NdGaO3 in Pnma
functional: r2SCAN meta-GGA
remark: 4f levels left out
calculated band gap: 4.48 eV
observed: band gap = 3.8 eV (single crystal)

Y2ZnO4 in C2/m
functional: r²SCANh
calculated band gap: 4.39 eV

Mg2SbN3 in C2/m
functional: HSE06 hybrid DFT
calculated band gap: 3.61 eV

La5B2O2N4 in C2/m
functional: DFT (PBEsol)
calculated band gap: 0.00 eV

Mg2Sn3O8 in P63mc
functional: HSE06 hybrid DFT
calculated band gap: 4.03 eV

La6Mg23P in Fm-3m
functional: r2SCAN meta-GGA
calculated band gap: 0.00 eV

IrPdB in Fdd2
functional: r2SCAN meta-GGA
calculated band gap: 0.00 eV

Cs4Re6S13 in C2/c
functional: r²SCAN+rVV10
calculated band gap: 1.58 eV

Sr2IrO3 in Immm
functional: r2SCAN meta-GGA
calculated band gap: 0.00 eV

Si3P4 in I-42m
functional: DD-r²SCANH
calculated band gap: 1.10 eV

CuNiV4O12 in C2
functional: r²SCAN+U
calculated band gap: 1.12 eV

Rb2SiS3 in C2/m
functional: HSE06 hybrid DFT
calculated band gap: 3.91 eV

Mg2CdSe3 in Cmc21
functional: G0W0 with spin-orbit coupling
calculated band gap: 3.50 eV

Y2O3 in R-3c
functional: HSE06 hybrid DFT
calculated band gap: 6.05 eV
observed: Y2O3 (cubic, Ia-3): band gap = 5.6 eV

Sr3Al3NbSi2O14 in P321
functional: r²SCAN0
calculated band gap: 6.93 eV

CuMgGaSe3 in Cm
functional: DD-r²SCANH with spin-orbit coupling
calculated band gap: 1.52 eV

hexagonal La2O2S
functional: HSE06 hybrid DFT
calculated band gap: 4.10 eV

HoWB4 in Pbam
functional: r2SCAN meta-GGA
remark: 4f levels left out
calculated band gap: 0.27 eV

tellurite (TeO2)
functional: HSE06+D3
calculated band gap: 3.34 eV
observed: optical gap = 3.7 eV (optical absorption)

Y2CSe in R-3m
functional: rev-vdW-DF2
calculated band gap: 0.00 eV

CsNaCd2 in R3m
functional: vdW-DF3-opt2
calculated band gap: 0.00 eV

CdZnTe2 in I-42d
functional: r²SCANh
calculated band gap: 1.94 eV

Cd2SnGeP4 in I-4
functional: G0W0 with spin-orbit coupling
calculated band gap: 1.36 eV

C36 ZrFe2 in P63/mmc
functional: r2SCAN meta-GGA
calculated band gap: 0.00 eV

Cd3Se2S in Cc
functional: HSE06 hybrid DFT
calculated band gap: 1.69 eV

KSrPO4 in Pnma
functional: HSE06 hybrid DFT
calculated band gap: 7.23 eV

Mg3HfPt4 in Pmma
functional: r2SCAN meta-GGA
calculated band gap: 0.00 eV

chalcopyrite LiGaSe2
functional: r²SCAN+rVV10
calculated band gap: 2.72 eV
observed: band gap = 3.4 eV (powder, optical band gap)

Sc2TiO5 in Pnma
functional: HSE06 hybrid DFT
calculated band gap: 4.91 eV

Na4GaAl2Si3O12Cl in Cc
functional: r2SCAN meta-GGA
calculated band gap: 5.22 eV

Sc3HfO4 in Cmmm
functional: r2SCAN meta-GGA
calculated band gap: 0.00 eV

calcite-type InBO3 in R-3c
functional: HSE06 hybrid DFT
calculated band gap: 4.70 eV
observed: band gap = 5.4 eV (powder)